Computed values

ordered InSe0.75S0.25, two-dimensional crystal, +1% in-plane biaxial strain; DFT (PBE); E_strained − E_unstrained: 1.336 meV atom⁻¹; average in-plane stress σ_2D (+ tensile, − compressive): 0.619 N/m
tetragonal SrAl2SnO6 (I-42m), P = 6 GPa; r2SCAN meta-GGA; V/N: 10 Å³ per atom
orthorhombic AlB3As4 (Pmm2); DFT-LDA (remark: doubtful: it includes the strain energy of another functional's geometry); formation energy: 0.5 eV atom⁻¹
monoclinic HfWO4 (P2_1/c), -0.5% uniaxial strain parallel to [010]; DFT-LDA; V/N: 12 Å³ per atom
rhombohedral Ge5Si9 (R3m); DFT (PBEsol) (remark: doubtful: it includes the strain energy of another functional's geometry); formation energy: 0.0 eV atom⁻¹
SnWO5 (I4mm); r2SCAN meta-GGA; lowest q = 0 optical phonon frequency ν_opt (minus sign if imaginary): -165.6 cm-1
hexagonal TiO2 (titanium dioxide) (P6_222), +1% (10-10) biaxial strain; GFN1-xTB (tight binding); V/N: 17 Å³ per atom; vs lab value: unstrained TiO2 (P42/mnm): volume = 10.39 Å³/atom (300 K, diffraction)
tetragonal ordered CsPbCl1.5Br1.5 (P-4m2); PET-OMAD-S (machine-learned potential) (remark: without LO-TO splitting); highest-frequency Γ mode without LO–TO splitting: 214 cm-1
monoclinic GeSi11 (C2); PET-OMAD-S (machine-learned potential); G_Hill: 49.90 GPa; polycrystalline Young's modulus (Hill): 125.4 GPa; isotropic Poisson ratio (VRH): 0.257; empirically predicted hardness H_V: 7.534 GPa; longitudinal wave velocity of the polycrystalline aggregate: 7.644 km s⁻¹; transverse sound velocity v_t of the polycrystalline aggregate: 4.372 km s⁻¹
cubic Ba2SbTaO6 (Fm-3m); PW91; formation energy: -2.7 eV atom⁻¹
rhombohedral LiNbS3 (R3c); r²SCAN+D3(BJ)-ATM; lowest q = 0 optical phonon frequency ν_opt (minus sign if imaginary): 82.92 cm-1
orthorhombic TiHf2Si6 (C222), constrained to the TiTa2Si6 lattice; DFT (PBEsol); mean nearest-neighbour distance: 2.543 Å; mean distance d_avg of the 10 nearest atoms from the Hf site: 2.687 Å
orthorhombic ordered W0.5Mo0.5O3 (Amm2); r2SCAN meta-GGA; calculated min. direct gap: 1.927 eV
tetragonal Ba2MnNiO6 (P4/mmm); DFT (PBEsol); net magnetic moment μ: 0.4 Bohr magnetons per atom
beta-tridymite silica (P6_3/mmc), -1% (0001) biaxial strain; CHGNet 0.3.0 (machine-learned potential); E_strained − E_unstrained: 2.724 meV atom⁻¹; mean in-plane stress σ_∥ (positive = tensile): -2.543 GPa
NaCu2Br3 (Cmcm); DFT (PBE); conduction-band effective mass: 0.33 m_0
monoclinic In5AlP6 (Pm), +1% (001) biaxial strain; DFT (PBE); V/N: 26 Å³ per atom
cubic CdAgZn2 (Fm-3m); DFT (PBEsol); density of states N(E) averaged over approximately E_F ± 0.2 eV: 0.178 states/eV per atom; average Fermi velocity: 15.77 10⁵ m/s
breithauptite (NiSb) (P63/mmc), +2% biaxial strain in the (0001) plane; DFT (PBE); V/N: 18 Å³ per atom; vs lab value: unstrained NiSb (P63/mmc): volume = 17.22 Å³/atom (diffraction)
monoclinic ordered Si0.5Ge0.5O2 (P2_1/c), +0.75% (001) biaxial strain; DFT (PBEsol); conduction-band effective mass: 0.35 m_0
tetragonal CaGa2Se4 (calcium selenogallate) (I-4); PBE+D3; conduction-band effective mass: 0.24 m_0
tetragonal KMgYN2 (P-4m2); DFT (PBEsol); elastic stiffness coefficient c13: 7.71 GPa; elastic stiffness coefficient c33: 54.36 GPa; elastic stiffness coefficient c44: 2.83 GPa; isotropic Poisson ratio (VRH): 0.311
rhombohedral YAlO3 (yttrium orthoaluminate) (R32); DFT (PBE); formation energy: -3.1 eV atom⁻¹; vs lab value: YAlO3 (perovskite, Pnma): formation enthalpy = -1813.4 kJ/mol (298 K)
rhombohedral Sc2O3 (scandia) (R-3c); MS2; harmonic mean of the directional hole effective masses: 1.389 m_0